DFT-HSE06 predicts that Ga2AlNAs2 in Cm has a V/N of 18.9 Å³/atom.

r2SCAN+D3(BJ) gives B2PAs in I-42d (under uniaxial strain of -4.5% in the [110] direction) a V/N of 12.0 Å³/atom.

r2SCAN+D3(BJ) gives V2Se5 in P2_1/m a V/N of 22.9 Å³/atom.

HISS predicts that Pb4CdS3Se2 in I4mm (+2.25% biaxial strain in the (110) plane) has a V/N of 27.5 Å³/atom.

r2SCAN+rVV10 gives D022 WNi3 a V/N of 11.5 Å³/atom.

DFT-PBEsol gives V5Ru in Cmmm (-1.5% biaxial strain in the (100) plane) a V/N of 12.7 Å³/atom.

DFT-PBEsol gives Au6P3Te2Se in Cm a V/N of 19.9 Å³/atom.

PET-OMAD-S (machine-learned potential) predicts that Cd2Zn3Se5 in R3m has a V/N of 24.6 Å³/atom.

DFT-PBEsol gives Hf2PdSi2 in Immm (at p = 3 GPa) a V/N of 16.0 Å³/atom.

MACE-MPA-0 (machine-learned potential) gives NbMo7 in Im-3m a V/N of 16.0 Å³/atom.

DFT-r2SCAN predicts that TaW3Mo4 in Pmmm ((100) in-plane biaxial strain of -1.5%) has a V/N of 15.7 Å³/atom.

Tersoff (force field) gives hexagonal gallium nitride ((11-20) in-plane biaxial strain of +1%) a V/N of 11.5 Å³/atom. In the lab, unstrained GaN (P63mc) shows a volume of 11.52 Å³/atom (diffraction).

PET-OMAD-S (machine-learned potential) predicts that CaMg3Te4 in Pm-3m has a V/N of 27.2 Å³/atom.

PET-MAD-S 1.6 (machine-learned potential) predicts that kotulskite (palladium monotelluride) ((10-10) in-plane biaxial strain of +2.4%) has a V/N of 22.2 Å³/atom. Experiment gives unstrained PdTe (P63/mmc) a volume of 21.17 Å³/atom (diffraction).

PET-OMAD-S+D3(BJ) (machine-learned potential) predicts that Ba4SbICl4 in Cm (under uniaxial strain of +1% in the [010] direction) has a V/N of 35.7 Å³/atom.

DFT-r2SCAN gives InAl2P2As in P3m1 (+3% biaxial strain in the (10-10) plane) a V/N of 23.9 Å³/atom.